Simulation summary

Pt3Ni3GeSi5 [P4mm] by GGA-PBEsol => average volume per atom 13.2 Å³/atom
IrMn₃ [Pm-3m] by SevenNet-0 (machine-learned potential) => average volume per atom 12.0 Å³/atom
Co₂N (dicobalt nitride) [Pbcn] by DFT-LDA => average volume per atom 8.6 Å³/atom [experimental value: Co2N (Pnnm): volume 9.52 Å³/atom (diffraction)]
ordered Ta₀.₅Nb₀.₅C [P-6m2], at 5 gigapascals by DFT-LDA => average volume per atom 10.6 Å³/atom
Au₄Sc₄Se₇Te [Pm] by GGA-PBEsol => average volume per atom 25.6 Å³/atom
GeP₄S₇ [P-3m1] by DFT-LDA => average volume per atom 17.2 Å³/atom
ordered Si₂.₅Ge₀.₅C₂ [Imm2] by GGA-PBEsol => average volume per atom 11.8 Å³/atom
GdMnSi [P4/nmm], (100) biaxial strain, ε = +0.5% by PET-OMat-S (machine-learned potential) => average volume per atom 18.7 Å³/atom
FeRhAg [P4/nmm] by GGA-PBEsol (remark: not the ground state) => average volume per atom 13.9 Å³/atom
Lu₂O₇Pt₂ [Fd-3m], (111) biaxial strain, ε = -3.6% by PET-OMAD-S (machine-learned potential) => average volume per atom 11.1 Å³/atom
MoO₆TaV₂ [R3], (0001) biaxial strain, ε = -0.8% by GGA-PBEsol => average volume per atom 10.2 Å³/atom
CuNi₅ [P-6m2] by PET-OMat-S (machine-learned potential) => average volume per atom 10.9 Å³/atom
Ag₂CdSe₄Sn [Ama2] by r²SCAN => average volume per atom 28.3 Å³/atom
As₂CuU [P4/nmm], (001) biaxial strain, ε = +1.5% by GGA-PBEsol => average volume per atom 18.0 Å³/atom
SnTeS4 [P-1], -0.5% biaxial strain in the (100) plane by SevenNet-l3i5+D3(BJ) (machine-learned potential) => average volume per atom 23.4 Å³/atom
ordered Ge₀.₈₇₅Si₀.₁₂₅ [P-4m2] by r²SCAN => average volume per atom 22.4 Å³/atom